B1 BaO, biaxial ε_∥ = +1.2%, (001) plane
functional: LDA
volume: 21 Å³ per atom

MgCd3Te4 (space group P-43m)
functional: LDA
volume: 33 Å³ per atom

RbK3N4F2 (space group Cm), external pressure of 10 GPa
functional: r2SCAN+SOC
volume: 15 Å³ per atom

Ba2Ag2SeTeF2 (space group P4mm)
functional: PBEsol+D3(BJ)
volume: 22 Å³ per atom

Sc2InGaN4 (space group P4mm)
functional: r2SCAN
volume: 11 Å³ per atom

ScGaN2 (space group P2/m), biaxial ε_∥ = +1.2%, (100) plane
functional: HSE06
volume: 11 Å³ per atom

SrScInSnO6 (space group R3)
functional: r2SCAN
volume: 13 Å³ per atom

CdTlAs3O6 (space group R3)
functional: SevenNet-0 (machine-learned potential)
volume: 22 Å³ per atom

HfZr2C3 (space group P3m1), biaxial ε_∥ = -1.6%, (0001) plane
functional: PBEsol
volume: 16 Å³ per atom

NiAs-type SnCu
functional: PET-MAD-S 1.6 (machine-learned potential)
volume: 19 Å³ per atom
measured: volume 19.33 Å³/atom (diffraction)

Cd8S6TeSe (space group Pm)
functional: HSE06
volume: 27 Å³ per atom

Sc2Se2Te (space group Immm)
functional: r2SCAN
volume: 27 Å³ per atom

Sr2LaNbO6 (space group R-3)
functional: WC
volume: 15 Å³ per atom

Li2HgSiSe3Te (space group Cm)
functional: PBEsol
volume: 25 Å³ per atom

TaWN (space group P31m)
functional: r2SCAN
volume: 13 Å³ per atom

Mg4LaAg (space group P4/mmm)
functional: r2SCAN
volume: 24 Å³ per atom

SrPdF6 (space group R-3)
functional: PET-MAD-S 1.6+D3(BJ) (machine-learned potential)
volume: 15 Å³ per atom

CdZnSeTe (space group R3m)
functional: Stillinger-Weber (force field)
volume: 28 Å³ per atom

HfPtSi (space group P-62m)
functional: PBEsol
volume: 16 Å³ per atom
measured: HfPtSi (Pnma): volume 15.91 Å³/atom (diffraction)

1T-PtS2, external pressure of 4.5 GPa
functional: LDA
volume: 16 Å³ per atom
measured: PtS2 (P-3m1) at ambient pressure: volume 18.26 Å³/atom (diffraction)

zinc-blende BeSe (space group F-43m), +2.4% biaxial strain in the (111) plane
functional: GFN1-xTB (tight binding)
volume: 18 Å³ per atom

Al2NP (space group P-4m2), uniaxial [100] strain of -1.6%
functional: PET-OMAD-S (machine-learned potential)
volume: 15 Å³ per atom

FePt2Ni (space group P4/mmm), biaxial ε_∥ = +0.5%, (001) plane
functional: LDA
volume: 13 Å³ per atom

BaSrFe2O6 (space group Fm-3m)
functional: PET-OMat-S (machine-learned potential)
volume: 13 Å³ per atom